Computed values

| Compound | Space group | System | expt. | Theory | Remark | Result |
|---|---|---|---|---|---|---|
| zinc-blende CdS | - | - | volume 24.81 Å³/atom (diffraction) | WC | - | mean atomic volume 24.9 Å3/atom |
| Mg2TaIn | P4/mmm, #123 | in the Mg2HfIn lattice | - | GGA-PBEsol | - | phonon-limited basal-plane resistivity at room temperature 15.72 μΩ-cm; ρ_ph(300 K) along c 15.45 μΩ-cm; λ 0.173; electron mean free path at room temperature 13.14 nm |
| Sc4FeRu3In4 | Imm2, #44 | - | - | r²SCAN | - | incompressibility 120 GPa |
| Co3Ni2 | C2/m, #12 | - | - | r²SCAN | - | electronic DOS in a window of about ±0.2 eV centered on the Fermi energy 0.762 states/eV per atom; spin polarisation of the electronic states near the Fermi level -65.61 %; maximum local spin moment 1.968 Bohr magnetons |
| CdMgS2 | P4/mmm, #123 | - | - | M05-2X | - | calculated electronic band gap 3.89 eV |
| Ba2Mg3Ge | R-3m | - | - | HSE | - | lowest q = 0 optical phonon frequency ν_opt (minus sign if imaginary) 46.19 cm^-1 |
| Zr2Mo3Ir | R-3m | +1.5% shear strain between [11-20] and [1-100] | - | PET-MAD-S 1.6 (machine-learned potential) | without LO-TO splitting | top zone-centre optical mode 296 cm^-1 |
| alpha-quartz GeO2 | - | uniaxially strained by +1.6% along [1-100] | unstrained GeO2 (P3221): volume 13.53 Å³/atom (diffraction) | MACE-MPA-0+D3(BJ) (machine-learned potential) | - | mean atomic volume 13.9 Å3/atom |
| Rb2NaAlF6 | P-3m1, #164 | - | - | SevenNet-l3i5 (machine-learned potential) | - | mean atomic volume 18.2 Å3/atom |
| Zr4SiC2P | P-6m2, #187 | - | - | DFT-LDA | - | mean atomic volume 15.2 Å3/atom |
| CaRhSiN | P4/nmm, #129 | - | - | PET-OMAD-S (machine-learned potential) | - | G_Hill 62.68 GPa; VRH Young's modulus 160.1 GPa; elastic stiffness coefficient c11 172.3 GPa; elastic stiffness coefficient c12 70.65 GPa; elastic stiffness coefficient c13 92.66 GPa; elastic stiffness coefficient c33 247.4 GPa |
| thortveitite-type In2Si2O7 | - | uniaxially strained by +2% along [001] | - | r2SCAN+D3(BJ) | - | ΔE vs. the undeformed cell 2.311 meV per atom; stress along the uniaxial loading direction (positive for tension) 3.168 GPa |
| SrAlInSnO6 | R3, #146 | -1% isotropic strain within the (11-20) plane | - | r²SCAN | - | ΔE vs. the undeformed cell 1.938 meV per atom; mean in-plane normal stress in the tension-positive convention -2.183 GPa |
| Be5CdTe6 | P31m, #157 | - | - | rMS-RPBEl | - | electron band mass 0.68 mₑ |
| Al7P4As3 | R3m, #160 | - | - | PET-OMAD-S (machine-learned potential) | - | elastic stiffness coefficient c44 34.03 GPa; Poisson's ratio from the Hill-averaged bulk and shear moduli 0.283; Vickers hardness (empirical model) 5.888 GPa; longitudinal sound velocity v_l (polycrystalline) 6.591 km/s; speed of sound (shear waves, polycrystal) 3.623 km/s; Debye temperature (elastic) 432.6 K |
| Ag3Cd | Pm-3m | - | - | HSE12 | - | lowest q = 0 optical phonon frequency ν_opt (minus sign if imaginary) 100.9 cm^-1 |